Computed values

When YNbO4 (monoclinic fergusonite, C2/c) is measured, the band gap is 4.55 eV (powder, UV-vis diffuse reflectance). yttrium niobate in Cmmm was studied in HSE06@PBE, where its computed band gap equals 4.3 eV.
Ba2HfZrO6 in Fm-3m ((001) plane strained biaxially by +1%) was studied in AM05, where its computed band gap equals 3.3 eV.
Within GGA-PBE, HfTiFe2H2 in Amm2 ((001) plane strained biaxially by +0.8%) is found to have a computed band gap of 0.0 eV.
Within GGA-PBE, K5RbS6 in Amm2 (under biaxial strain of -4.5% in the (100) plane, other dimensions fixed) is found to have a computed band gap of 1.4 eV.
Experimentally, unstrained SrHfO3 (cubic perovskite, Pm-3m) has a band gap of 6.1 eV. Within HSE06@PBE, SrHfO3 in Imma (+3% biaxial strain in the (001) plane) is found to have a computed band gap of 5.6 eV.
TiCoNiSi6 in P3m1 (+1% [1-100] uniaxial strain) was studied in GGA-PBE, where its computed band gap equals 0.0 eV.
In the lab, unstrained Ag3AsS3 (R3c) shows a band gap of 2.0 eV (approximate). Within TPSS, silver thioarsenite in R3c ((0001) plane strained biaxially by -2.4%) is found to have a computed band gap of 1.0 eV.
Within LDA, ZrPtS4 in P2/m is found to have a computed band gap of 0.5 eV.
Experimentally, unstrained Ba2ZnS3 (Pnma) has a band gap of 3.18 eV (powder, optical absorption spectrum). Ba2ZnS3 in Pnma (under biaxial strain of -1.5% in the (001) plane, other dimensions fixed) was studied in HSE06@PBE, where its computed band gap equals 3.0 eV.
Within HSE, In3Ga2P2As3 in R3m ((0001) plane strained biaxially by +1%) is found to have a computed band gap of 0.6 eV.
Within PW91, NiW in R-3m (in the unit cell of NiFe) is found to have a computed band gap of 0.0 eV.
An ultrathin sheet of vanadium diselenide was studied in HSEsol, where its computed band gap equals 0.0 eV.
AuScBr4 in C2/m was studied in PBE0, where its computed band gap equals 2.6 eV.
HfTa2C3 in C2/m (+3% uniaxial strain along [010]) was studied in GGA-PBEsol, where its computed band gap equals 0.0 eV.
When unstrained BaF2 (Fm-3m) is measured, the band gap is 10.5 eV. cubic barium fluoride in Fm-3m (+0.8% [111] uniaxial strain) was studied in PBEsol0, where its computed band gap equals 9.3 eV.
Mo2NbCN2 in Pm ((001) plane strained biaxially by -3.6%) was studied in GGA-PBE, where its computed band gap equals 0.0 eV.
ScB3N4 in Imm2 (in the unit cell of AlB3N4) was studied in PBE+D3(BJ), where its computed band gap equals 0.0 eV.
Measurements on BaTiO3 (P4mm) find a band gap of 3.3 eV (n-type). Within AM05, rhombohedral BaTiO3 in R3m is found to have a computed band gap of 2.4 eV.
Cs6CoZnCl10 in I-42m was studied in GGA-PBEsol, where its computed band gap equals 1.0 eV.
Zn2HgS2Te in P3m1 (in the unit cell of Cd2HgS2Te) was studied in LDA, where its computed band gap equals 0.0 eV.
antifluorite dimagnesium carbide was studied in r²SCAN+D4, where its computed band gap equals 1.1 eV.
Experimentally, GaN (P63mc) has a band gap of 3.4 eV (bulk). Within GGA-PBE, rock-salt gallium nitride is found to have a computed band gap of 0.4 eV.
Within LDA, In3GaSe2S2 in P3m1 (under biaxial strain of -3.6% in the (0001) plane, other dimensions fixed) is found to have a computed band gap of 1.1 eV.
In experiments on MgZn2O3 (alloy, P63mc), the band gap is 3.99 eV (film, optical transmission). Within GGA-PBE, MgZn2O3 in I-4m2 is found to have a computed band gap of 1.5 eV.